Simulation summary

Experimentally, bulk GeS (Pnma) has a band gap of 1.77 eV (298 K). With HSE06@PBE, we obtain for the (11-20) surface of GeS in R3m (3.8 Å film) a calculated bandgap of 1.7 eV.

Measurements on SiC (R3m) find a volume of 10.33 Å³/atom (diffraction). Calculations on SiC (silicon carbide) in Imm2, no. 44 with PET-OMat-S (machine-learned potential) yield a cell volume per atom of 11 Å^3/atom.

Measurements on MoSSe (P3m1) find a band gap of 1.96 eV (film, 1 layer, 13 K, scanning tunnelling spectroscopy). Calculations on a sheet of MoSSe in Cm (2 layers) with HSE06@PBE yield a calculated bandgap of 1.7 eV.

Calculations on GaB3SbP3 in R3m with MACE-MPA-0 (machine-learned potential) yield an arithmetic mean of the Voigt and Reuss shear moduli of 41.45 GPa, an E_Hill of 110.4 GPa, a Γ-point frequency of the computational cell's topmost phonon branch of 507.7 1/cm, a ΔE_mix vs. P-43m GaB3P4 and P-43m GaB3Sb4 of 74.97 meV/atom, a Poisson's ratio from the Hill-averaged bulk and shear moduli of 0.331 and an empirically estimated Vickers hardness of 6.259 GPa.

Calculations on KRb2Ti3P3Br6 in P-62m, no. 189 with PBEsol yield a ΔE_mix vs. P-6m2 RbTiPBr2 and P-6m2 KTiPBr2 of 0.585 meV/atom.

With LDA, we obtain for ZnSnO3 (zinc metastannate) in C2/m, no. 12 a conduction-band effective mass of 0.18 m_e.

Calculations on Fe4MnCo2Pt in P4/mmm, no. 123 with PET-OMat-S (machine-learned potential) yield a cell volume per atom of 12 Å^3/atom.

When the (111) surface of Pd (Fm-3m) is measured, the work function is 5.55 eV ((111) face). Calculations on a (111) slab of Pd (palladium) in Fm-3m, no. 225 (4.5 Å thin film) with PBE yield a work function of 5.1 eV.

Calculations on Cs2Pb2Br3Cl3 in Fmmm, no. 69 with r2SCAN+D3(BJ) (remark: doubtful: it includes the strain energy of another functional's geometry) yield a ΔHf of -1.7 eV per atom.

With revTPSS, we obtain for cubic cadmium indium sulfide (remark: doubtful: it includes the strain energy of another functional's geometry) a ΔHf of -0.6 eV per atom.

With PBE+D3, we obtain for the MgZn3O4 (11-20) surface in P3m1, no. 156 (8.2 Å thin film) a valence band maximum below the vacuum level of 5.9 eV.

With PBEsol, we obtain for the B4N3P (11-20) surface in P3m1, no. 156 (5.4 Å thin film) a nearest-neighbor distance averaged over all atoms of 1.478 Å, a film thickness (nucleus to nucleus) of 5.703 Å and a shortest interatomic distance of 1.401 Å.